{"compound": "hexagonal diamond elemental silicon", "space_group": "P63/mmc, No. 194", "system": "+1% uniaxial deformation along [1-100], cell otherwise fixed", "lab value": "unstrained Si (4-layer polytype, P63/mmc): highest zone-centre phonon = 516 cm⁻¹ (powder, Raman at room temperature)", "method": "DFT-LDA", "remark": "without LO-TO splitting", "highest zone-center phonon frequency [cm-1]": 511}
{"compound": "w-boron nitride", "space_group": "P63mc, No. 186", "system": "(0001) biaxial strain, ε = +1.5%", "lab value": "unstrained BN (hexagonal, AA' stacking, P63/mmc): highest zone-centre phonon = 1366 cm⁻¹ (Raman spectroscopy)", "method": "GFN1-xTB (tight binding)", "remark": "without LO-TO splitting", "highest zone-center phonon frequency [cm-1]": 1018}
{"compound": "Bi1 Br1 Ni2", "space_group": "P-4m2, No. 115", "method": "GGA-PBEsol", "remark": "without LO-TO splitting", "highest zone-center phonon frequency [cm-1]": 242}
{"compound": "O6 Sn1 Sr2 Zr1", "space_group": "I4/m, No. 87", "system": "+1.6% uniaxial deformation along [001], cell otherwise fixed", "method": "GGA-PBEsol", "remark": "without LO-TO splitting", "highest zone-center phonon frequency [cm-1]": 756}
{"compound": "diamond (carbon)", "lab value": "highest zone-centre phonon = 1332 cm⁻¹ (diamond, single crystal, T2g, Raman)", "method": "CHGNet 0.3.0 (machine-learned potential)", "remark": "without LO-TO splitting", "highest zone-center phonon frequency [cm-1]": 985}
{"compound": "lithium cesium tungstate", "space_group": "F-43m, No. 216", "method": "GGA-PBE", "remark": "without LO-TO splitting", "highest zone-center phonon frequency [cm-1]": 953}
{"compound": "HfSTe", "system": "sheet, +1.5% biaxial strain in its plane", "method": "GGA-PBEsol", "remark": "without LO-TO splitting", "highest zone-center phonon frequency [cm-1]": 297}
{"compound": "Hg1 Pb1 Pt10 Si2", "space_group": "Pmmm, No. 47", "method": "PET-OMat-S (machine-learned potential)", "remark": "without LO-TO splitting", "highest zone-center phonon frequency [cm-1]": 353}
{"compound": "ordered In0.75Ga0.25P0.25Sb0.5As0.25", "space_group": "Pmm2, No. 25", "system": "uniaxially strained by -2% along [001]", "method": "GGA-PBEsol", "remark": "without LO-TO splitting", "highest zone-center phonon frequency [cm-1]": 301}
{"compound": "Ag1 Br1 Cl1 Li1", "space_group": "P4/mmm, No. 123", "system": "(100) biaxial strain, ε = -1.2%", "method": "MACE-MPA-0 (machine-learned potential)", "remark": "without LO-TO splitting", "highest zone-center phonon frequency [cm-1]": 151}
{"compound": "C16 Zr2Fe", "method": "DFT-LDA", "remark": "without LO-TO splitting", "highest zone-center phonon frequency [cm-1]": 263}
{"compound": "InOBr", "space_group": "Pmmn", "system": "+4.5% uniaxial strain along [010]", "method": "PBE+D3(BJ)", "remark": "without LO-TO splitting", "highest zone-center phonon frequency [cm-1]": 527}
{"compound": "ordered In0.8Al0.2Sb", "space_group": "Cm, No. 8", "method": "PET-OMAD-S (machine-learned potential)", "remark": "without LO-TO splitting", "highest zone-center phonon frequency [cm-1]": 295}
{"compound": "O10 Sb1 Ta2 V1", "space_group": "Pm, No. 6", "method": "MACE-MPA-0 (machine-learned potential)", "remark": "without LO-TO splitting", "highest zone-center phonon frequency [cm-1]": 847}
{"compound": "TiSnS4", "space_group": "P-3m1", "method": "PBE+D3(BJ)", "remark": "without LO-TO splitting", "highest zone-center phonon frequency [cm-1]": 372}
{"compound": "SrIn2Ag", "space_group": "P4/mmm", "system": "+3% uniaxial strain along [100]", "method": "PET-OMat-S (machine-learned potential)", "remark": "without LO-TO splitting", "highest zone-center phonon frequency [cm-1]": 126}
{"compound": "Cd2 Hg1 O3", "space_group": "Cm, No. 8", "method": "SevenNet-l3i5 (machine-learned potential)", "remark": "without LO-TO splitting", "highest zone-center phonon frequency [cm-1]": 427}
{"compound": "As4 Ba1 La1 Pd4", "space_group": "C2/m, No. 12", "method": "SevenNet-l3i5 (machine-learned potential)", "remark": "without LO-TO splitting", "highest zone-center phonon frequency [cm-1]": 197}
{"compound": "Al2 O6 Sr1 Zr1", "space_group": "R32, No. 155", "method": "rigid-ion Morse (force field)", "remark": "without LO-TO splitting", "highest zone-center phonon frequency [cm-1]": 903}
{"compound": "elpasolite (dipotassium sodium aluminum hexafluoride)", "system": "(110) biaxial strain, ε = +2%", "lab value": "unstrained K2NaAlF6 (Fm-3m): highest zone-centre phonon = 590 cm⁻¹ (infrared band)", "method": "GGA-PBEsol", "remark": "without LO-TO splitting", "highest zone-center phonon frequency [cm-1]": 580}
{"compound": "BiTe", "space_group": "Fm-3m", "lab value": "BiTe (P-3m1): highest zone-centre phonon = 128 cm⁻¹ (film, Raman at room temperature)", "method": "DFT-LDA", "remark": "without LO-TO splitting", "highest zone-center phonon frequency [cm-1]": 101}
{"compound": "BeZn2S2Se", "space_group": "P3m1", "method": "PET-OMAD-S (machine-learned potential)", "remark": "without LO-TO splitting", "highest zone-center phonon frequency [cm-1]": 579}
{"compound": "ordered Ta0.5Nb0.5P", "space_group": "Imm2, No. 44", "system": "(010) biaxial strain, ε = -2%", "method": "r2SCAN meta-GGA", "remark": "without LO-TO splitting", "highest zone-center phonon frequency [cm-1]": 413}
{"compound": "D019 trititanium aluminide", "system": "+1.2% [0001]/[1-100] shear strain", "method": "r2SCAN meta-GGA", "remark": "without LO-TO splitting", "highest zone-center phonon frequency [cm-1]": 323}